DFT results

Crystal & Space group & Case & Theory & Remark & Result & experiment \\
\hline
GaSiTe3 & P-31m & - & HSE06+D3 & - & heat of formation -0.20 eV/atom & - \\
orthorhombic magnesium silicon nitride & Pna2_1 & temperature: 300, grain: 1000 & Boltzmann equation in PBEsol & - & PBEsol-BTE ⟨κ_lat⟩ at room temperature 52.51 W m-1 K-1; PBEsol Boltzmann-transport lattice thermal conductivity κ_l along the lowest-κ direction at room temperature 47.92 W m-1 K-1; lattice thermal conductivity anisotropy κ_max/κ_min at room temperature (PBEsol, BTE) 1.15; average fractional linewidth Γ/ω at room temperature from the phonon BTE with PBEsol force constants 0.44 %; κ_C/(κ_P + κ_C) at room temperature (PBEsol phonon BTE) 0.64 %; orientation-averaged lattice thermal conductivity κ_lat including grain-boundary scattering (d = 1000 nm, T = 300 K, PBEsol-BTE) 40.30 W m-1 K-1 & thermal conductivity = 23 W/(m K) (polycrystal, 300 K) \\
tetragonal GaBe2AgS4 & I-42m & - & DFT (r2SCAN) & - & net spin moment 0.00 μ_B/atom & - \\
triclinic Co3Ge2Si & P1 & - & r2SCAN, from the Fermi surface & - & mean plasma energy ħω_p 0.92 eV & - \\
tetragonal ordered Zr4.5Ti0.5In & P4/mmm & - & DFT (r2SCAN) & - & net spin moment 0.00 μ_B/atom & - \\
tetragonal HgAg2SiTe4 & I-4 & wavelength: 248 & hybrid DFT (HSE06) & - & n(248 nm, HSE06) 2.52; birefringence at 248 nm from the HSE06 band structure 0.394 & - \\
orthorhombic Sn2CaO5 & Pbam & (211) facet & DFT (r2SCAN) & - & surface formation energy 1.17 J/m^2 & - \\
monoclinic zinc tungsten oxide & - & - & DFT (r2SCAN) & - & V/N 11.0 Å3/atom & volume = 11.03 Å³/atom (diffraction) \\
rhombohedral ErCsS2 & R-3m & - & PBEsol, with the gap widened to HSE06's & 4f levels left out & ion-clamped dielectric constant (E_g increased to the HSE06 value) 4.6; static dielectric constant ε_0 with a scissor correction to the HSE06 gap 13.9 & - \\
tetragonal Cu2YSi2 & P4/nmm & (112) facet & DFT (r2SCAN) & - & surface formation energy 1.29 J/m^2 & - \\
Ag3SbSe2S2 & C2 & - & hybrid DFT (HSE06) & - & net spin moment 0.00 μ_B/atom & - \\
CaBi4O9 & P2/c & - & r2SCAN, averaged at 300 K, over all directions & - & ⟨m_h*⟩ 2.66 m0 & - \\